Calculated properties

rhombohedral Mg-Pd-Au compound Mg4PdAu2 in #166, (0001) slab, 7.3 Å film / SOGGA (remark: doubtful) / DOS within ~0.2 eV of E_F: 0.416 states/eV per atom
hexagonal Y-Ag-Al compound YAg6Al4 in #187, neutral interstitial H, 33-atom cell, from the pure elements / r2SCAN+SOC (remark: doubtful: it includes the strain energy of another functional's geometry) / E_form: 0.48 eV
CsCdBiBr6 in P312, (11-20) surface, 14.5 Å film / MS1 / calculated direct band gap: 3.518 eV
cubic zirconium telluride Zr7Te in #225, Br substituting for Te, 1 in 4 / r²SCAN / a: 8.981 Å / average of the 12 shortest interatomic distances from the doping site: 3.212 Å / ΔV_atom/V_atom: 0.174 %
rhombohedral Y-Rh-Ga-Al compound YRh4Ga2Al in #166, (10-10) slab, 3.7 Å film / MACE-MPA-0 (machine-learned potential) / surface energy: 1.58 J m-2
orthorhombic CaSeO4 (calcium selenate) in #64, Te substituting for Se, 1 in 4 / r²SCAN / calculated largest energy gap near the Fermi level: 3.685 eV / calculated energy gap between occupied and unoccupied states: 3.685 eV
tetragonal perovskite SnTiO3 in #99, Sb substituting for Sn, 1 in 8 / DFT-LDA / calculated largest energy gap near the Fermi level: 1.191 eV / calculated energy gap between occupied and unoccupied states: 0.000 eV; vs experimental value: undoped SnTiO3 (R-3): band gap 1.82 eV (powder, diffuse reflectance)
MgZnSSe in Cm, Li substituting for Zn (next to 1 S and 3 Se), 1 in 8 / DFT-LDA (remark: doubtful: it includes the strain energy of another functional's geometry) / energy of substitution: 0.21 eV
monoclinic Hf6C3O2 in #12 / HSE / enthalpy of formation: -1.57 eV/atom
hexagonal Th-Cd compound ThCd2 in #191, (10-11) slab, 8.0 Å film / HSE / work function Φ: 3.55 eV
tetragonal GaGe2Sb in #122 / v2-sregTM / DOS within ~0.2 eV of E_F: 0.015 states/eV per atom
orthorhombic GaSF in #58, ultrathin sheet, 1 layer / DFT-LDA / EA: 5.09 eV
tetragonal FeGa3 (iron trigallide) in #136, Hf substituting for Ga (2-fold site), 1 in 24 / GGA-PBEsol (remark: doubtful: the moment doesn't fit the electron count, so bands are partly filled on this k-mesh) / total spin moment per cell: 0.770 Bohr magnetons / largest single-site spin moment (m_max): 0.123 Bohr magnetons
hexagonal potassium copper telluride KCuTe in #194, (11-20) slab, 6.6 Å film / HSE12s (remark: doubtful: it includes the strain energy of another functional's geometry) / surface energy: 0.33 J m-2
triclinic ordered In0.875Ga0.125Se0.75S0.25 in #1, neutral In monovacancy (site 4 of 7), 32-atom cell, from the pure elements / HSE06+D3(BJ) (remark: doubtful: it includes the strain energy of another functional's geometry) / E_form: 3.03 eV
W (tungsten) / MN15-L / DOS within ~0.4 eV of E_F: 0.441 states/eV per atom